Q: What does TPSS give for the (11-20) rhombohedral SnGe₄SeTe₄ surface [No. 160] (4.2 Å thick film)?
A: The theoretical smallest valence-to-conduction band gap at the same k-point is 0.674 eV.

Task: estimate the HSE06@PBE result for the (11-20) w-boron nitride surface [No. 186] (6.4 Å thick film).
Answer: theoretical smallest valence-to-conduction band gap at the same k-point 5.491 eV
Experimentally, BN (hexagonal (layered), P63/mmc) has a smallest direct gap of 6.42 eV (film, 300 K, photocurrent excitation spectroscopy).